DFT results

Mg14CuCoO16 (#123) | GGA-PBEsol | mass density: 4.012 g/cm^3 | mean nearest-neighbor separation: 2.083 angstrom | cell length a: 8.437 angstrom | c: 4.179 angstrom | mean distance between the cobalt site and the 6 closest atoms: 2.096 angstrom
MgAl2H8, atomically thin sheet, biaxial strain ε_∥ = +0.5% | r²SCAN | VBM depth below vacuum: 8.17 eV
AgScOSe (#25), at 2 GPa | LDA | theoretical band gap: 0.00 eV
Fe7Co4Pt3 (P4/mmm) | PET-OMat-S (machine-learned potential) | atomic volume: 12.6 Å^3/atom
beta-tridymite SiO2, (0001) in-plane biaxial strain of -2.4% | non-SCC DFTB (tight binding) | atomic volume: 15.8 Å^3/atom; vs measured: unstrained SiO2 (P63/mmc): volume 15.23 Å³/atom (diffraction)
SnSe2, sheet | GGA-PBE | average electron effective mass: 0.33 m₀
Hf3Si3As8 (#44) | GGA-PBE (remark: doubtful: it includes the strain energy of another functional's geometry) | formation enthalpy: -0.18 eV/atom
In3GaP4 (#217) | GGA-PBEsol | density of states within about 0.2 eV of the Fermi energy: 0.374 states/eV per atom
MnSbS2Br (C2/m), spins ferromagnetic | GGA-PBEsol | maximum spin magnetic moment on a single atom: 4.313 Bohr magnetons
SrCaZr2O6 (#123) | LDA | mass density: 4.960 g/cm^3 | mean nearest-neighbor separation: 2.209 angstrom | cell length a: 5.772 angstrom | c: 4.081 angstrom | mean distance between the zirconium site and the 6 closest atoms: 2.041 angstrom
TaNb3N4 (#25), (001) in-plane biaxial strain of +4.5% | GGA-PBEsol (remark: without LO-TO splitting) | highest phonon wavenumber at q = 0 (without LO–TO splitting): 570 cm⁻¹
Gd2CuO4 (I4/mmm), -1% uniaxial strain along [110] | GGA-PBEsol | maximum spin magnetic moment on a single atom: 6.772 Bohr magnetons | strain energy per atom: 1.369 meV per atom | σ (uniaxial, tension positive): -3.218 GPa